Computed values

Ba2Zn4AlGaGe2 (Amm2)
functional: DFT (PBEsol)
average DOS within approximately ±0.2 eV of the Fermi level: 0.366 states/eV per atom
shear modulus (VRH average): 39.17 GPa
Hill-averaged Young's modulus: 96.16 GPa
Poisson's ratio (Voigt–Reuss–Hill average): 0.228
vL (polycrystal): 4.259 km s⁻¹
speed of sound (shear waves, polycrystal): 2.530 km s⁻¹

NiGaO3 (No. 194), (11-20) biaxial strain, ε = +0.5%
functional: r2SCAN meta-GGA
average DOS within approximately ±0.2 eV of the Fermi level: 0.233 states/eV per atom
spin polarization near the Fermi level: 100 %
largest single-site spin moment (m_max): 1.008 Bohr magnetons
strain energy: -0.435 meV per atom
mean biaxial stress (tension positive): -1.979 GPa

LiYTe2 (P4/mmm)
functional: DFT (PBEsol)
average DOS within approximately ±0.2 eV of the Fermi level: 0.233 states/eV per atom
avg. Fermi velocity vF: 3.021 10⁵ m/s
shear modulus (VRH average): 25.35 GPa
Hill-averaged Young's modulus: 64.82 GPa
elastic stiffness coefficient c11: 72.54 GPa
elastic stiffness coefficient c12: 41.13 GPa

Cu3Au-type TiPt3, uniaxial [111] strain of -1%
functional: optB86b-vdW
average DOS within approximately ±0.2 eV of the Fermi level: 0.458 states/eV per atom
avg. Fermi velocity vF: 2.458 10⁵ m/s
strain energy: 1.823 meV per atom
uniaxial stress (tension positive): -3.778 GPa

Au2HgPbTe4 (No. 121), cell parameters taken from Au2HgGeTe4
functional: HSE06 hybrid DFT
average DOS within approximately ±0.2 eV of the Fermi level: 0.155 states/eV per atom

LaMo2Si2C (No. 123), uniaxial [110] strain of +1.6%
functional: DFT (PBEsol)
average DOS within approximately ±0.2 eV of the Fermi level: 0.470 states/eV per atom
strain energy: 3.218 meV per atom
uniaxial stress (tension positive): 3.946 GPa

FeAl (Pm-3m)
functional: DFT (PBEsol)
average DOS within approximately ±0.2 eV of the Fermi level: 1.111 states/eV per atom
avg. Fermi velocity vF: 3.108 10⁵ m/s
spin polarization near the Fermi level: -74.70 %
largest single-site spin moment (m_max): 0.727 Bohr magnetons
experiment: ordered moment = 0 μB (for Fe)

WAs2 (No. 12), uniaxial [010] strain of +1%
functional: OFR2
average DOS within approximately ±0.2 eV of the Fermi level: 0.397 states/eV per atom
strain energy: 0.984 meV per atom
uniaxial stress (tension positive): 1.827 GPa

Ti3TaIn2 (P-3m1)
functional: DFT (PBEsol)
average DOS within approximately ±0.2 eV of the Fermi level: 0.736 states/eV per atom
shear modulus (VRH average): 53.61 GPa
Hill-averaged Young's modulus: 141.5 GPa
elastic stiffness coefficient c11: 207.7 GPa
elastic stiffness coefficient c12: 119.0 GPa
elastic stiffness coefficient c13: 71.26 GPa

Mo2AlC (No. 194), cell parameters taken from Ta2AlC
functional: HSE06 hybrid DFT
average DOS within approximately ±0.2 eV of the Fermi level: 0.440 states/eV per atom

ordered Zr0.25Hf0.75N (No. 139)
functional: DFT (PBEsol)
average DOS within approximately ±0.2 eV of the Fermi level: 0.300 states/eV per atom
shear modulus (VRH average): 163.5 GPa
Hill-averaged Young's modulus: 410.9 GPa
elastic stiffness coefficient c11: 611.4 GPa
elastic stiffness coefficient c12: 116.5 GPa
elastic stiffness coefficient c13: 115.1 GPa

Hf2ZnN (No. 166)
functional: r²SCAN+D3(BJ)-ATM
average DOS within approximately ±0.2 eV of the Fermi level: 0.343 states/eV per atom
avg. Fermi velocity vF: 5.089 10⁵ m/s

SrPdSb (No. 187), uniaxial [1-100] strain of +2%
functional: r2SCAN meta-GGA
average DOS within approximately ±0.2 eV of the Fermi level: 0.510 states/eV per atom
avg. Fermi velocity vF: 6.031 10⁵ m/s
strain energy: 2.743 meV per atom
uniaxial stress (tension positive): 1.664 GPa

W3GeSi2 (No. 123)
functional: HSE06 hybrid DFT
average DOS within approximately ±0.2 eV of the Fermi level: 0.763 states/eV per atom

W2Ru (No. 123)
functional: r²SCAN+SOC
average DOS within approximately ±0.2 eV of the Fermi level: 1.118 states/eV per atom

ZrPd2Cu (I4/mmm), on the lattice of ZrPd2Au
functional: DFT (PBEsol)
average DOS within approximately ±0.2 eV of the Fermi level: 0.411 states/eV per atom
avg. Fermi velocity vF: 4.979 10⁵ m/s
direction-averaged Drude plasma frequency: 4.372 eV
Drude plasma frequency for light polarized in the basal plane: 4.448 eV
c-axis Drude plasma frequency: 4.215 eV
product of resistivity and electron mean free path, averaged over directions: 14.39 10⁻¹⁶ Ω m²

tetrataenite (NiFe)
functional: HSE03
remark: doubtful: it relaxed to a cell whose proportions differ from the given one's by over 8%
average DOS within approximately ±0.2 eV of the Fermi level: 0.317 states/eV per atom
spin polarization near the Fermi level: -30.12 %
largest single-site spin moment (m_max): 3.414 Bohr magnetons
experiment: Fe0.5Ni0.5 (alloy, Fm-3m): ordered moment = 2.6 μB (for Fe, neutron diffraction and magnetometry)

Ti2S (No. 194)
functional: HSE06 hybrid DFT
average DOS within approximately ±0.2 eV of the Fermi level: 0.411 states/eV per atom

ScNiCu (No. 74)
functional: TM
average DOS within approximately ±0.2 eV of the Fermi level: 0.584 states/eV per atom

B2 CoGa (No. 221), uniaxial [001] strain of -1%
functional: WC
remark: doubtful: the average over energy may be far from the value at the Fermi level itself, and can even change the other way
average DOS within approximately ±0.2 eV of the Fermi level: 0.692 states/eV per atom
avg. Fermi velocity vF: 2.687 10⁵ m/s

MgPdAu6 (No. 139)
functional: DFT (PBEsol)
average DOS within approximately ±0.2 eV of the Fermi level: 0.309 states/eV per atom
shear modulus (VRH average): 31.85 GPa
Hill-averaged Young's modulus: 89.53 GPa
elastic stiffness coefficient c11: 189.8 GPa
elastic stiffness coefficient c12: 149.4 GPa
elastic stiffness coefficient c13: 140.6 GPa

Mn2PtGe (No. 123), uniaxial [100] strain of -3.6%, laterally clamped
functional: SCAN
average DOS within approximately ±0.2 eV of the Fermi level: 0.611 states/eV per atom
avg. Fermi velocity vF: 4.156 10⁵ m/s
spin polarization near the Fermi level: 1.12 %
largest single-site spin moment (m_max): 3.806 Bohr magnetons

Ge2Bi2O5 (No. 164)
functional: HSE06 hybrid DFT
average DOS within approximately ±0.2 eV of the Fermi level: 0.067 states/eV per atom

MnCo2Ge (Fm-3m), +1.6% uniaxial strain along [111]
functional: HSE06 hybrid DFT
average DOS within approximately ±0.2 eV of the Fermi level: 0.509 states/eV per atom
spin polarization near the Fermi level: -36.51 %
largest single-site spin moment (m_max): 3.688 Bohr magnetons
strain energy: 1.898 meV per atom
uniaxial stress (tension positive): 2.918 GPa
experiment: unstrained MnCo2Ge (L21, Fm-3m): ordered moment = 3.6 μB (for Mn)